Simulation summary

When Cr2Si2Tb (space group I4/mmm) is calculated with PBE, the cell volume per atom is 16.4 A^3/atom.
We ran PBE on B4EuRe2Ru2 (space group P-4) and found that its cell volume per atom is 12.9 A^3/atom.
We ran r2SCAN on AgCs3O (space group P63/mmc) and found that its cell volume per atom is 40.6 A^3/atom.
When YCuZnP2 (space group P3m1) is calculated with r2SCAN+rVV10, the cell volume per atom is 17.5 A^3/atom.
When AsBiCdO8W (space group I-4) is calculated with HSE06, the cell volume per atom is 12.5 A^3/atom.
We ran r2SCAN on GaNa5S4 (space group P-421c) and found that its cell volume per atom is 24.6 A^3/atom.
When Al2S2Te (space group Cmc21) is calculated with HSEsol, the cell volume per atom is 25.0 A^3/atom.
We ran r2SCAN+U on MnO2 (space group R-3m) and found that its cell volume per atom is 11.0 A^3/atom. Experiment gives MnO2 (P42/mnm) a volume of 9.30 Å³/atom (diffraction).